[optB86b-vdW] hexagonal BO₃PSr₃ [P6₃/mmc, #194]: calculated min. direct gap = 2.306 eV
[DFT (r2SCAN)] orthorhombic GaInN₂ [Pmn2₁, #31]: calculated bandgap energy = 0.79 eV [experiment: In0.5Ga0.5N (alloy, wurtzite, P63mc): band gap = 1.75 eV (film, 295 K, optical absorption)]
[DFT-PBEsol] cubic F₆KTa [Fm3̄m, #225]: ⟨ε∞⟩ = 1.731, zero-frequency electronic refractive index (directional average) = 1.316, linear birefringence (e-ray index minus o-ray index) = 0.000
[DFT (r2SCAN)] hexagonal AsLi₆Sb [P6̄m2, #187]: a-axis length = 4.515 Å, c = 8.058 Å, ρ = 2.782 g/cm^3, average nearest-neighbour interatomic distance = 2.595 Å
[r2SCAN+rVV10] r-BN [R3m, #160], ε_[112̄0] = -2%, uniaxial: cell volume per atom = 8.6 Å³/atom [experiment: unstrained BN (F-43m): volume = 5.91 Å³/atom (diffraction)]
[DFT-PBEsol] tetragonal SeSr₂Te [P4/nmm, #129]: calculated min. direct gap = 1.780 eV
[hybrid DFT (HSE06)] trigonal In₃Rh₂ [P3̄m1, #164], 4 GPa: cell volume per atom = 18.5 Å³/atom
[r2SCAN-L] AgIn [C2/m]: N(E) within ~0.2 eV of EF = 0.326 states/eV per atom, mean Fermi velocity ⟨vF⟩ = 12.02 10⁵ m/s
[DFT (r2SCAN)] scheelite-type AsBiO₄, biaxially strained by -1% in the (110) plane (remark: without LO-TO splitting): highest Γ-point phonon frequency = 814 cm^-1
[PET-MAD-S 1.6+D3(BJ) (machine-learned potential)] C40 Si₂W, biaxially strained by +2% in the (101̄0) plane: strain energy Es = 15.67 meV atom⁻¹, average in-plane stress (tensile positive) = 9.320 GPa
[optB88-vdW] chi-Co₃W, biaxially strained by -3% in the (101̄0) plane: magnetic moment per atom = 0.18 Bohr magnetons per atom
[PET-OMat-S (machine-learned potential)] Hg2Ge2P3As [C2] (remark: without LO-TO splitting): highest Γ-point phonon frequency = 349 cm^-1